First-principles data

Crystal, Space group, System, experiment, Functional, Remark, Result
GeSi7, "R3m, #160", -, -, LDA, -, volume 20.1 Å³ per atom
MnZnO2, "P3m1, #156", under biaxial strain of +3% in the (0001) plane, -, rSCAN, -, mean density of states in a window of roughly ±0.2 eV centred on EF 0.060 states/eV per atom; electron spin polarization in an energy window around EF 78.57 %; largest local magnetic moment (spin contribution) 4.460 μB
CuPt-type InGaP2, -, under biaxial strain of -1.5% in the (0001) plane, "unstrained InGaP2 (alloy, F-43m): highest zone-centre phonon = 372 cm⁻¹ (infrared transmission)", PBE+D3(BJ), without LO-TO splitting, maximum zone-center phonon frequency (no LO-TO splitting) 363 cm-1
Si6Ge5C, Cm, +1.8% shear strain between [001] and [010], -, GFN1-xTB (tight binding), -, E_strained − E_unstrained 1.033 meV atom⁻¹; stress in shear 0.895 GPa
InSn, "Cmme, #67", under an applied pressure of 1 GPa, -, r²SCAN, -, mean density of states in a window of roughly ±0.2 eV centred on EF 0.440 states/eV per atom; average band velocity magnitude at EF 11.12 10⁵ m/s
Sc4GaN5, C2/m, -, -, PET-OMAD-S (machine-learned potential), -, bulk modulus B0 198 GPa
CdSiH3F3, "Pmmm, #47", -, -, PBE, doubtful: it includes the strain energy of another functional's geometry, formation energy per atom -1.15 eV/atom
fcc nickel, -, -, saturation moment per atom = 0.6043 μB, LDA, -, total magnetic moment per atom 0.59 Bohr magnetons per atom
MgGeN2 (magnesium germanium nitride), "P3m1, #156", "+1.6% equibiaxial strain in (0001), other strain components zero", -, PET-MAD-S 1.6 (machine-learned potential), -, E_strained − E_unstrained 6.472 meV atom⁻¹; mean in-plane stress σ∥ (positive = tensile) 5.230 GPa
HfTi4CN4, "Imm2, #44", -, -, LDA, doubtful: it includes the strain energy of another functional's geometry, formation energy per atom -1.94 eV/atom
Cu2O (dicopper oxide), "Pn-3m, #224", under biaxial strain of +2.4% in the (111) plane, unstrained Cu2O (Pn-3m): volume = 12.96 Å³/atom (diffraction), optB88-vdW, -, volume 13.2 Å³ per atom
YNbO4 (yttrium niobate), "P-4m2, #115", -, "YNbO4 (β-fergusonite, C2/c): density = 5.57 g/cm³ (calculated from cell)", PBEsol, -, lattice parameter along the a axis 3.556 angstrom; cell length c 5.348 angstrom; ρ 6.037 g/cc; mean nearest-neighbour distance 2.088 angstrom; d_min(Y–first shell) 2.164 angstrom; maximum distance from Y to its first-shell neighbors 2.164 angstrom
PbSnSe2Te, -, two-dimensional structure, -, LDA, "doubtful: the average over energy may be far from the value at the Fermi level itself, and can even change the other way", mean density of states in a window of roughly ±0.2 eV centred on EF 0.459 states/eV per atom
In2TeS, "Pmn21, #31", -, -, HSE06@PBE, -, theoretical energy band gap 1.61 eV
CoIn2TiN4, P-6m2, -, -, PBEsol, -, ρ 6.314 g/cc; mean nearest-neighbour distance 2.023 angstrom; lattice parameter along the a axis 3.378 angstrom; cell length c 10.44 angstrom; mean bond length between the Co site and its 3 nearest neighbours 1.950 angstrom
In4AlGa3P6As2, "Pm, #6", under biaxial strain of -2.4% in the (001) plane, -, PBE, -, maximum distance from Ga to its first-shell neighbors 2.428 angstrom; ε⊥ (normal to the (001) plane) 1.222 %
3C-elemental silver, -, -, "volume = 17.05 Å³/atom (293 K, diffraction)", RPBE, -, volume 18.8 Å³ per atom
Co6Pd, "P-3m1, #164", under biaxial strain of -1.5% in the (0001) plane, -, PBEsol, -, theoretical energy band gap 0.00 eV
MnAg2Sn, "Fm-3m, #225", -, -, PBE, -, mean density of states in a window of roughly ±0.2 eV centred on EF 0.338 states/eV per atom; average band velocity magnitude at EF 7.066 10⁵ m/s; electron spin polarization in an energy window around EF -34.17 %; elastic stiffness constant C11 69.86 GPa; elastic stiffness constant C12 81.79 GPa; elastic stiffness constant C44 37.73 GPa
WMo2ReS8, "Pmm2, #25", +2.4% uniaxial strain parallel to [010], -, GFN1-xTB (tight binding), doubtful: it relaxed to a cell whose proportions differ from the given one's by over 8%, mean density of states in a window of roughly ±0.4 eV centred on EF 0.213 states/eV per atom; E_strained − E_unstrained 2.160 meV atom⁻¹; longitudinal stress in uniaxial tension (+) or compression (−) 1.550 GPa
SnTiO4, "I41/amd, #141", -, -, PBE, -, theoretical smallest valence-to-conduction band gap at the same k-point 2.788 eV
MoWO6, "P4/mmm, #123", -, -, PET-OMat-S (machine-learned potential), without LO-TO splitting, maximum zone-center phonon frequency (no LO-TO splitting) 948 cm-1
Sr2ZrTiO6, "I4/m, #87", -0.75% uniaxial strain parallel to [110], -, PBEsol, -, volume 12.7 Å³ per atom
InScN2, "P3m1, #156", +2% uniaxial strain parallel to [1-100], -, MACE-MPA-0+D3(BJ) (machine-learned potential), -, volume 14.9 Å³ per atom
CaAgGaSb2, "P3m1, #156", under biaxial strain of -1% in the (10-10) plane, -, SevenNet-0 (machine-learned potential), -, volume 27.6 Å³ per atom
Co2AgPd, "P2/m, #10", +1% uniaxial strain parallel to [001], -, PET-OMat-S (machine-learned potential), -, E_strained − E_unstrained 0.663 meV atom⁻¹; longitudinal stress in uniaxial tension (+) or compression (−) 1.539 GPa
ScAlO3 (scandium aluminate), "C2/m, #12", -, "ScAlO3 (Pnma): volume = 9.30 Å³/atom (283 K, diffraction)", PBEsol, -, volume 11.2 Å³ per atom
InYAl2N4, "Cm, #8", -, -, PBEsol, -, formation energy per atom -0.98 eV/atom
ZrWN2, "P4/mmm, #123", under an applied pressure of 3 GPa, -, PBEsol, -, mean density of states in a window of roughly ±0.2 eV centred on EF 0.496 states/eV per atom; average band velocity magnitude at EF 6.324 10⁵ m/s
Sc2AlGaSiO8, "Cm, #8", -, -, PET-MAD-S 1.6 (machine-learned potential), -, volume 10.4 Å³ per atom
Li6CSe, "P-6m2, #187", under an applied pressure of 12 GPa, -, PBE, -, mean density of states in a window of roughly ±0.2 eV centred on EF 0.102 states/eV per atom
S (sulphur), "R-3, #148", -, -, GW (G₀W₀@PBE), -, theoretical smallest valence-to-conduction band gap at the same k-point 3.413 eV